{"formula": "InN", "sg": "Fm-3m", "case": "on the lattice of PrN", "xc": "DFT-LDA", "average Fermi velocity [10⁵ m/s]": 3.659}
{"formula": "GeSi6C7", "sg": "#160", "xc": "GGA-PBE", "D_calc [g cm⁻³]": 3.592, "average nearest-neighbor distance [Å]": 1.901, "cell length a [Å]": 3.118, "unit-cell edge length c [Å]": 53.56, "avg. NN distance at the Ge site (4 neighbors) [Å]": 1.953}
{"formula": "MgZnCl4", "sg": "P2/m", "xc": "PBE+D3(BJ)", "calculated Eg (direct) [eV]": 4.465}
{"formula": "inverse perovskite Ba3PbO", "xc": "GGA-PBEsol", "longitudinal sound speed in the polycrystalline material [km s⁻¹]": 3.410, "S-wave velocity of the polycrystalline material [km s⁻¹]": 2.043, "Debye characteristic temperature from elastic data [K]": 211.1}
{"formula": "NiCoAl2", "sg": "P4/mmm", "xc": "GGA-PBEsol", "E_f [eV per atom]": -0.64}
{"formula": "Mg3ZnO4", "sg": "#221", "xc": "PBEsol+D3(BJ)", "remark": "doubtful: it includes the strain energy of another functional's geometry", "E_f [eV per atom]": -2.50}
{"formula": "Zr7Ni6B8", "sg": "P6/m", "xc": "GGA-PBE", "magnetization M [Bohr magnetons per atom]": 0.00}
{"formula": "WMo3S8", "sg": "Pmm2", "case": "+2.4% biaxial strain in the (010) plane", "xc": "GFN1-xTB (tight binding)", "remark": "doubtful: it relaxed to a cell whose proportions differ from the given one's by over 8%", "conduction-band effective mass [m₀]": 0.78}
{"formula": "V2N", "sg": "I41/amd", "xc": "GGA-PBEsol", "atomic volume [Å3/atom]": 10.4}
{"formula": "B1 vanadium carbide", "xc": "r²SCAN", "atomic volume [Å3/atom]": 9.0, "lab value": "volume = 9.14 Å³/atom (diffraction)"}
{"formula": "PtHgIn", "sg": "P3m1", "case": "P3m1 order with 67% unlike pairs", "xc": "GGA-PBEsol", "calculated VBM–CBM gap [eV]": 0.00}
{"formula": "Co4SiGe", "sg": "#187", "xc": "WC", "remark": "doubtful: it includes the strain energy of another functional's geometry", "E_f [eV per atom]": -0.28}